compound  space group  system  method  remark  result  measured
Ba3CaRu2O9  P63/mmc  neutral Ni interstitial, 30-atom cell  hybrid DFT (HSE06)  not the ground state  calculated largest spacing between adjacent energy levels near the Fermi level 1.863 eV; calculated ε(lowest unoccupied) − ε(highest occupied) 1.863 eV; total spin magnetic moment of the cell 6 Bohr magnetons; maximum site-projected spin moment 1.611 Bohr magnetons  -
wurtzite-stannite Cu2HgSiS4  -  substitutional vanadium impurity at the copper site, 1 in 8  hybrid DFT (HSE06)  -  calculated largest spacing between adjacent energy levels near the Fermi level 0.463 eV; calculated ε(lowest unoccupied) − ε(highest occupied) 0.340 eV; total spin magnetic moment of the cell 2 Bohr magnetons; maximum site-projected spin moment 2.478 Bohr magnetons  -
rhombohedral Y6UO12  R-3  Li_i[0] center, 38-atom cell  DSH  doubtful  calculated largest spacing between adjacent energy levels near the Fermi level 3.735 eV  -
trigonal YSc2Al3N6  P-3m1  C_N center (next to 6 Al), 1 in 24  PBE0  -  calculated largest spacing between adjacent energy levels near the Fermi level 1.522 eV; calculated ε(lowest unoccupied) − ε(highest occupied) 1.522 eV; total spin magnetic moment of the cell 1 Bohr magnetons; maximum site-projected spin moment 0.476 Bohr magnetons  -
monoclinic TlSbP2S6  P2_1  In_Tl center, 1 in 4  HSEsol  -  calculated largest spacing between adjacent energy levels near the Fermi level 2.676 eV; calculated ε(lowest unoccupied) − ε(highest occupied) 2.676 eV  undoped TlSbP2S6 (P21): band gap 2.34 eV (powder, diffuse reflectance)
monoclinic YLuGe2O7  C2  H_i[0] center, 33-atom cell  hybrid DFT (HSE06)  -  calculated largest spacing between adjacent energy levels near the Fermi level 5.234 eV; calculated ε(lowest unoccupied) − ε(highest occupied) 0.000 eV  -
tetragonal MgAl2Se4  I-4  Al_i[0] center, 35-atom cell  DD-r2SCANH  doubtful  calculated largest spacing between adjacent energy levels near the Fermi level 1.309 eV  -
cubic IrPTe  P2_13  V_Ir[0] center, 24-atom cell  optB88-vdW  -  calculated largest spacing between adjacent energy levels near the Fermi level 0.450 eV; calculated ε(lowest unoccupied) − ε(highest occupied) 0.000 eV  -